Computed values

Task: estimate the DFT (PBEsol) result for the Ru-Cu-Al compound Ru2CuAl (space group Fm-3m, #225).
Answer: transverse speed of sound in a polycrystal 3.273 km/s and elastic Debye temperature 465.2 K

Q: What does r2SCAN+SOC give for Zr2CSb (space group P63/mmc)?
A: The volume is 18.0 Å³ per atom.

Q: What does PET-OMat-S (machine-learned potential) give for the scandium telluride ScTe (space group P6_3/mmc, #194) ((0001) in-plane biaxial strain of +1.6%)?
A: The lowest optical phonon at the zone centre (negative if imaginary) is 71.66 cm⁻¹.

Q: What does DFT (PBEsol) give for the Au-In-Ag compound AuInAg2 (space group P4/mmm, #123) (remark: doubtful)?
A: The mean Fermi velocity is 9.908 10⁵ m/s.

Q: What does OFR2 give for Ag3PS4 (space group Pmn2_1, #31)?
A: The calculated smallest direct gap is 1.327 eV.
When Ag3PS4 (Pmn21) is measured, the optical gap is 2.43 eV (at room temperature, by diffuse reflectance).

Task: estimate the DFT (r2SCAN) result for ZnGeAs2 (space group C2, #5).
Answer: lattice constant a 5.630 Å, lattice constant b 5.628 Å, lattice constant c 5.687 Å, density 5.305 g/cm³, mean distance to the nearest neighbour 2.435 Å and mean distance from Zn to its 4 nearest neighbours 2.425 Å
When ZnGeAs2 (chalcopyrite, I-42d) is measured, the density is 5.32 g/cm³.

Q: What does DFT (PBEsol) give for Al4C2SSe (space group I-4, #82)?
A: The hole mass (harmonic mean over directions) is 0.433 m_e, the shear modulus (Hill average) is 63.56 GPa, the Young's modulus (Hill average) is 160.2 GPa, the elastic constant C11 is 169.3 GPa and the elastic constant C12 is 78.73 GPa.

Task: estimate the hybrid DFT (HSE06) result for the lithium mercury bismuth fluoride LiHgBiF6 (space group P3, #143).
Answer: calculated band gap 4.74 eV

Task: estimate the hybrid DFT (HSE06) result for SiGeO4 (space group Cc).
Answer: calculated band gap 6.65 eV

Task: estimate the DFT (PBEsol) result for hexagonal ZnSe (external pressure of 4 GPa).
Answer: change in volume -5.294 %

Task: estimate the PBEsol+SOC result for the Nb-Fe compound Nb5Fe (space group P4/mmm, #123) (remark: doubtful).
Answer: net moment 0.07 μB per atom

Task: estimate the DFT (PBEsol) result for Y2ZrNiCu2Al3 (space group Amm2).
Answer: resistivity at 300 K 67.4 μΩ cm